Compound  Space group  Case  Theory  Remark  Electron affinity [eV]  observed
LiI  -  (001) slab, t ≈ 15 Å, outermost Li atoms replaced with Cu  GGA-PBE  -  3.87  -
ordered Cd0.5Zn0.5Cl2  C2/m  2D sheet, thickness of 2 layers  PBE+D3(BJ)  -  3.90  -
ordered W0.5Mo0.5Se2  C2/m  2D sheet, 1-layer  DFT-LDA  -  4.19  -
cotunnite-type SrH2  Pnma  (001) surface, 18.0 Å film  optB88-vdW  -  1.46  -
Sn3GeSSe7  Pm  sheet, 2 layers  PBE0@PBE  doubtful  5.04  -
ordered CuGa0.5Al0.5O2  P-3m1  (11-20) facet, 5.9-Å-thick slab  GGA-PBE  -  3.89  -
matlockite-type BiOCl  -  2D sheet, thickness of 2 layers  PBE+D3(BJ)  -  4.78  -
rocksalt NaCl  Fm-3m  (110) facet, 16.1-Å-thick slab  HSE06@PBE  -  1.70  NaCl (Fm-3m): electron affinity 0.8 eV (published photoelectric threshold minus luminescence-excitation gap)
WMoS4  Cm  sheet, 2 layers  r2SCAN+D3(BJ)  doubtful  4.17  -
MoO3-II  P21/m  2D sheet, thickness of 2 layers  r²SCAN  -  6.86  MoO3 (Pnma): electron affinity 6.4 eV
K2Pb2Si2O7  P-3  (10-10) facet, 9.9-Å-thick slab  GGA-PBEsol  -  1.42  -
B2Te5  I4/m  (100) facet, 11.5-Å-thick slab  revPBE  -  4.31  -